Calculated properties

Crystal; Space group; Functional; Result; experiment
monoclinic PtAgTeO6; C2/c; hybrid DFT (HSE06); "computed direct gap Eg^dir 1.36 eV; computed band gap in the presence of spin-orbit coupling 1.27 eV"; -
orthorhombic OsK2NCl5; Pnma; hybrid DFT (HSE06); "computed direct gap Eg^dir 3.34 eV; computed band gap in the presence of spin-orbit coupling 3.30 eV; computed lowest direct bandgap including spin-orbit interaction 3.30 eV"; -
trigonal CdCa2Cs3Br9; P-3m1; hybrid DFT (HSE06); "computed direct gap Eg^dir 4.74 eV; computed band gap in the presence of spin-orbit coupling 4.48 eV"; -
orthorhombic BiMg2H; Pnma; hybrid DFT (HSE06); "computed direct gap Eg^dir 1.07 eV; computed band gap in the presence of spin-orbit coupling 0.67 eV; computed lowest direct bandgap including spin-orbit interaction 0.98 eV"; -
monoclinic Cs2SiB4O9; C2; hybrid DFT (HSE06); "computed direct gap Eg^dir 6.44 eV; computed band gap in the presence of spin-orbit coupling 6.44 eV"; -
orthorhombic OsLuH5; Cmcm; hybrid DFT (HSE06); "computed direct gap Eg^dir 2.67 eV; computed band gap in the presence of spin-orbit coupling 2.39 eV; computed lowest direct bandgap including spin-orbit interaction 2.53 eV"; -
BiCrO3; P21/c; hybrid DFT (HSE06); "computed direct gap Eg^dir 2.92 eV; computed band gap in the presence of spin-orbit coupling 2.66 eV"; BiCrO3 (monoclinic distorted perovskite, C2/c): band gap 1.4 eV (powder, soft X-ray emission and absorption)
orthorhombic Al2Sr2O5; Ima2; GW (G0W0 from r²SCAN); "computed direct gap Eg^dir 5.55 eV; Z(VBM) 0.79; quasiparticle weight at the conduction band minimum 0.85; computed band gap in the presence of spin-orbit coupling 5.55 eV; computed lowest direct bandgap including spin-orbit interaction 5.55 eV"; -